Within PBEsol+SOC, Ti3RhCo4Ir4 [P2/m] is found to have a magnetic moment of 0.14 μB/atom.
La substituting for Ba (4-fold site) in Ba5Ga2Sb [Fmmm] (1 in 20) was studied in SOGGA, where its density of states within about 0.4 eV of the Fermi level equals 0.975 states/eV per atom.
Ag3AuC4N4S4 [P1] was studied in DFT (PBEsol), where its electron effective mass equals 0.61 m_e.
Within HSE06+D3, a 2D sheet of As₂OS₂ [P1] (2 layers) is found to have a mean distance to the nearest neighbour of 2.074 Å, a height between the outermost atoms of 8.337 Å and a mean spacing of the layers of 5.165 Å.
A neutral S monovacancy (site 7 of 10) in TiSn₃NbS₁₀ [P3m1] (45-atom cell, from the pure elements) was studied in HSE06+D3(BJ) (remark: doubtful: it includes the strain energy of another functional's geometry), where its formation energy equals 1.98 eV.
CaAl2O4 [P21/m] was studied in hybrid DFT (HSE06), where its median energy of the optical transitions equals 14.53 eV.
Within hybrid DFT (HSE06), the (010) surface plane of CdSnO₃ [P2₁/m] (6.5 Å film) is found to have a theoretical smallest direct gap of 2.588 eV. Measurements on bulk CdSnO3 (Pnma) find a band gap of 3.0 eV (powder).
Within DFT (r2SCAN), the (010) surface plane of Ti₄Ni₂P₃ [Amm2] (10.7 Å film) is found to have a density of states within about 0.2 eV of the Fermi level of 0.656 states/eV per atom.
Within PET-MAD-S 1.6 (machine-learned potential), Bi replacing Zr (next to 6 Te) in Zr₃Se₂Te₄ [P3̄m1] (1 in 12) (remark: doubtful: it includes the strain energy of another functional's geometry) is found to have a substitution energy of 3.34 eV.
The (11-20) surface of Pt3Ni4 [R3m] (4.0 Å film) was studied in MEAM (force field), where its surface energy equals 1.90 J/m2.
Cu₄CoSnSiS₇ [P1] was studied in DFT (r2SCAN) (remark: not the ground state), where its volume equals 18.5 Å³/atom.
Within DFT (PBEsol), the (010) surface of AgGaTe2 [P21/c] (4.1 Å film) is found to have an electron affinity of 3.64 eV.
Within optPBE-vdW, a neutral Te monovacancy (site 2 of 3) in Sb₃AsTe₃ [C2/m] (42-atom cell) is found to have a density of states within about 0.4 eV of the Fermi level of 0.264 states/eV per atom.
Within TASK, La₅P₄Sb [C2/m] (remark: doubtful: so small a gap may close between the k-points) is found to have a theoretical band gap of 0.02 eV.
Within PET-OMat-S (machine-learned potential), Hf₃Zr₃RuS [P1] is found to have a bulk modulus of 116 GPa.
Within rMS-RPBEl, Ca₆SnSiO₂ [P4/mmm] is found to have a theoretical band gap of 0.19 eV.
The (100) surface of ZrTa2WC4 [I-4m2] (4.5 Å film) was studied in r2SCAN+SOC (remark: doubtful), where its density of states within about 0.2 eV of the Fermi level equals 0.309 states/eV per atom.
TaCo₂NiSi₅ [P3m1] was studied in PET-OMat-S (machine-learned potential), where its shear modulus (Hill average) equals 73.23 GPa, its Young's modulus (Hill average) equals 190.5 GPa, its elastic constant C11 equals 256.8 GPa, its elastic constant C12 equals 103.0 GPa, its elastic constant C13 equals 112.0 GPa and its elastic constant C33 equals 268.1 GPa.
Within PET-OMAD-S (machine-learned potential), ScRhSi₃ [Cmmm] (remark: without LO-TO splitting) is found to have a highest zone-center phonon of 480 cm-1.
Within hybrid DFT (HSE06), the (112̄0) surface plane of InAu₂SbBi₂ [R3m] (4.7 Å film) is found to have an electron affinity of 3.99 eV.
The (101̄0) surface plane of Sc₂Zr₃N₄ [P3̄m1] (11.1 Å film) was studied in DFT (PBEsol), where its theoretical band gap equals 0.00 eV.
Within hybrid DFT (HSE06), Ta2Mo2Si2BC5 [Cm] (close pair) is found to have a density of states within about 0.4 eV of the Fermi level of 0.348 states/eV per atom.
Within rMGGAC, Mg replacing Ga (site 2 of 7) in Ga₇AlN₈ [P3m1] (14.3% Mg) is found to have a net spin moment of the cell of 0.946 μB and a largest spin moment on one atom of 0.609 μB.
As replacing Ge (6-fold site) in CuMn₂Ge₂ [P2/c] (1 in 12) was studied in DFT (r2SCAN), where its density of states within about 0.4 eV of the Fermi level equals 0.449 states/eV per atom, its spin polarisation near the Fermi level equals -4.95 %, its net spin moment of the cell equals 31.34 μB and its largest spin moment on one atom equals 3.172 μB.